alpha-quartz SiO2 (P3121), at 5 GPa by GGA-PBEsol -> volume 11.5 Å³/atom; vs experimental value: SiO2 (P3221) at ambient pressure: volume 13.03 Å³/atom (diffraction)